ordered ScGa₀.₅Al₀.₅O₃ [P6̄m2, hexagonal], under 8 GPa | RPBE | harmonic mean of the directional hole effective masses 1.109 m0
NbWHf₂O₈ [Pm, monoclinic], constrained to the NbWTi₂O₈ lattice | AM05 | DOS within ~0.4 eV of E_F 0.281 states/eV per atom
Al₃NPAs [P3m1, trigonal] | GGA-PBE | cell volume per atom 18 Å³ per atom
Ag₂VNbO₆ [Fm3̄m, cubic], constrained to the Na₂VNbO₆ lattice | DFT-LDA | m_e* 0.25 m0
bismuth antimonate [P4̄m2, tetragonal], under 12 GPa | GGA-PBE | calculated band gap 0.0 eV
SiSn [Pmma], -2.4% biaxial strain in the (100) plane | GGA-PBEsol | E_strained − E_unstrained 13.63 meV/atom | mean biaxial stress (tension positive) -3.289 GPa
SrLuGaO₄ [I4mm, tetragonal] | HSE06@PBE | calculated band gap 5.1 eV
Mg₂ZnO₃ [P3̄m1, trigonal], -3.6% strain applied along the [0001] axis | PBE0 | calculated smallest valence-to-conduction band gap at the same k-point 5.736 eV
α-zinc chloride | MACE-MPA-0 (machine-learned potential) | Hill-averaged shear modulus G_H 4.68 GPa | VRH Young's modulus 11.61 GPa | second-order elastic constant C11 13.00 GPa | second-order elastic constant C12 0.86 GPa | second-order elastic constant C13 7.32 GPa | second-order elastic constant C33 14.79 GPa
Ca₂ZrTaO₆ [P4/mmm, tetragonal] | AM05 | DOS within ~0.2 eV of E_F 0.189 states/eV per atom
GdPtHgMg [F-43m] | PBEsol+U | total magnetic moment per atom 1.8 μB/atom
WTaCuAl5 [P4/mmm] | EAM (force field) | second-order elastic constant C11 125.6 GPa | second-order elastic constant C12 148.8 GPa | second-order elastic constant C13 102.7 GPa | second-order elastic constant C33 133.7 GPa | second-order elastic constant C44 44.23 GPa
SrCaTa2O6 [Imm2], -3.6% biaxial strain in the (001) plane, other dimensions held | DFT-LDA | calculated band gap 0.0 eV
CdFeSe₂ [Cm, monoclinic], applied [001]–[010] shear of +3% | SevenNet-0 (machine-learned potential) (remark: doubtful) | E_strained − E_unstrained 0.733 meV/atom | tangential stress 0.339 GPa
ordered Ga₀.₅Al₀.₅As [Cm, monoclinic] | PET-MAD-S 1.6 (machine-learned potential) | formation enthalpy -0.5 eV atom⁻¹
cubic SrTiO3 [Pm-3m], +1.6% uniaxial strain along [110] | PET-MAD-S 1.6 (machine-learned potential) | cell volume per atom 12 Å³ per atom [expt.: unstrained SrTiO3 (Pm-3m): volume = 11.85 Å³/atom (diffraction)]